We ran r2SCAN+D4 on AgP3Se6 (R3) and found that its cell volume per atom is 23.8 Å3/atom.
We ran DFT-r2SCAN on LiIn (Fd-3m) and found that its cell volume per atom is 19.9 Å3/atom. Measurements on it find a volume of 19.53 Å³/atom (diffraction).
When Cu2CdSnTe2S2 (Fmm2) is calculated with DFT-r2SCAN, the cell volume per atom is 25.4 Å3/atom.
We ran DFT-HSE06 on MgCo16Ge7O32 (Cm) and found that its cell volume per atom is 10.3 Å3/atom.
We ran r2SCAN+rVV10 on Ba3MgNb2O9 (P-3m1) and found that its cell volume per atom is 13.6 Å3/atom. As measured, it has a volume of 13.65 Å³/atom (diffraction).
When Gd8Lu7IrO24 (P-1) is calculated with DFT-HSE06, the cell volume per atom is 13.6 Å3/atom.
We ran r2SCAN+rVV10 on KBi2CuS4 (Cmc2_1) and found that its cell volume per atom is 24.2 Å3/atom. As measured, it has a volume of 24.71 Å³/atom (diffraction).
We ran DFT-r2SCAN on Co3GaGe2 (P6/mmm) and found that its cell volume per atom is 13.7 Å3/atom.
When Ag15AuSn8Te16Se8 (P1) is calculated with r2SCAN+rVV10, the cell volume per atom is 30.9 Å3/atom.
When β-MoB (Cmcm) is calculated with r2SCAN+rVV10, the cell volume per atom is 10.2 Å3/atom. Experimentally, MoB (I41/amd) has a volume of 10.23 Å³/atom (diffraction).
We ran DFT-r2SCAN on Pm15SbSe8O48 (P1) and found that its cell volume per atom is 13.0 Å3/atom.
We ran DFT-HSE06 on O3-NaScO2 and found that its cell volume per atom is 11.7 Å3/atom. Measurements on it find a volume of 11.77 Å³/atom (diffraction).
We ran r2SCAN0 on SrMgZr7O16 (P1) and found that its cell volume per atom is 12.4 Å3/atom.
When Pb4(CO3)I6·H2O (P2_1/m) is calculated with r2SCAN+rVV10, the cell volume per atom is 24.8 Å3/atom.
When V2Mn3Al (Cmmm) is calculated with DFT-r2SCAN, the cell volume per atom is 13.7 Å3/atom.
We ran r2SCAN+rVV10 on defect chalcopyrite HgIn2Te4 (I-4) and found that its cell volume per atom is 35.3 Å3/atom. Experimentally, it has a volume of 33.81 Å³/atom (diffraction).